| Formula | Symmetry | measured | Theory | Remark | Energy of formation [eV/atom] |
|---|---|---|---|---|---|
| orthorhombic SrMgHfTiO<sub>6</sub> | Pmmm, orthorhombic | - | PBE | - | -2.9 |
| rhombohedral Zr<sub>2</sub>NSe | R-3m, rhombohedral | - | r2SCAN | doubtful: it includes the strain energy of another functional's geometry | -1.6 |
| tetragonal Ba<sub>2</sub>HfZrO<sub>6</sub> | P4/mmm, tetragonal | - | PBEsol | - | -3.5 |
| hexagonal Nb<sub>4</sub>As<sub>2</sub>O | P-6m2, hexagonal | - | PBEsol | - | -0.7 |
| Hf2ZrSiO8 | Pmm2 | - | SevenNet-l3i5 (machine-learned potential) | - | -3.0 |
| orthorhombic InGaAsSb | Pmm2, orthorhombic | - | LDA | doubtful: it includes the strain energy of another functional's geometry | -0.1 |
| IrCs$_{2}$Cl$_{3}$I$_{3}$ | R3m | - | PBE | - | -1.1 |
| orthorhombic YNbO<sub>4</sub> (yttrium niobate) | Cmmm, orthorhombic | - | PBE | doubtful: it includes the strain energy of another functional's geometry | -3.0 |
| cubic LiCdPdSn | F-43m, cubic | - | LDA | - | -0.5 |
| hexagonal AuNiIn | P6<sub>3</sub>/mmc, hexagonal | - | LDA | doubtful: it includes the strain energy of another functional's geometry | -0.1 |
| trigonal AlB<sub>3</sub>N<sub>2</sub>P<sub>2</sub> | P3m1, trigonal | - | PET-OMAD-S (machine-learned potential) | doubtful: it includes the strain energy of another functional's geometry | -0.1 |
| LaLuO3 | Pnma | - | r2SCAN | doubtful: it includes the strain energy of another functional's geometry | -3.9 |
| tetragonal Ni<sub>3</sub>Cu | I4/mmm, tetragonal | - | PBE | - | 0.0 |
| monoclinic IrCoNi<sub>2</sub>Si<sub>4</sub> | Pm, monoclinic | - | PBEsol | - | -0.6 |
| orthorhombic FeCoPtNi | Pmm2, orthorhombic | - | r2SCAN | doubtful: it includes the strain energy of another functional's geometry | -0.1 |
| LaTaO4 | P-4m2 | - | r2SCAN | doubtful: it includes the strain energy of another functional's geometry | -3.2 |
| tetragonal NaLaHf<sub>2</sub>O<sub>6</sub> | P4/mmm, tetragonal | - | PBE | doubtful: it includes the strain energy of another functional's geometry | -3.3 |
| orthorhombic Cr<sub>3</sub>MnNi<sub>2</sub>B<sub>4</sub> | Cmcm, orthorhombic | - | PBE | - | -0.4 |
| InAl3N4 | Cm | - | r2SCAN | doubtful: it includes the strain energy of another functional's geometry | -1.2 |
| Sn3ZnO4 | P-1 | - | LDA | - | -1.4 |
| PbTiO3 | R3m | PbTiO3 (P4mm): formation enthalpy -1195 kJ/mol (298 K) | PBEsol | doubtful: it includes the strain energy of another functional's geometry | -2.3 |
| ZrSeTe | P3m1 | - | PBE+D3(BJ) | - | -1.1 |
| zircon-type lutetium phosphate | - | formation enthalpy -1956 kJ/mol (powder, 298.15 K, oxide-melt solution calorimetry) | r2SCAN | doubtful: it includes the strain energy of another functional's geometry | -3.3 |
| rhombohedral SrAl<sub>2</sub>ZrO<sub>6</sub> | R32, rhombohedral | - | MACE-MPA-0+D3(BJ) (machine-learned potential) | - | -3.2 |
| rhombohedral Zn<sub>3</sub>InScO<sub>6</sub> | R3m, rhombohedral | - | PBEsol | - | -1.9 |
| tetragonal La<sub>2</sub>NiAlO<sub>6</sub> | P4/mmm, tetragonal | - | PBEsol | - | -2.9 |
| L12 PtNi3 | Pm-3m | - | r2SCAN | - | -0.1 |
| orthorhombic LuGaSn | Imma, orthorhombic | - | r2SCAN+rVV10 | doubtful: it includes the strain energy of another functional's geometry | -0.4 |
| CaF2 | P4/mmm | CaF2 (Fm-3m): formation enthalpy -1219.6 kJ/mol | r2SCAN | - | -4.0 |
| orthorhombic Hf<sub>2</sub>ZrNbO<sub>8</sub> | Pmm2, orthorhombic | - | SevenNet-0 (machine-learned potential) | - | -3.2 |
| trigonal Cd<sub>2</sub>ZnBr<sub>6</sub> | P-3m1, trigonal | - | PET-OMAD-S+D3(BJ) (machine-learned potential) | - | -1.1 |
| monoclinic Pd<sub>2</sub>Co<sub>2</sub>GeSi<sub>3</sub> | Pm, monoclinic | - | PBE | - | -0.5 |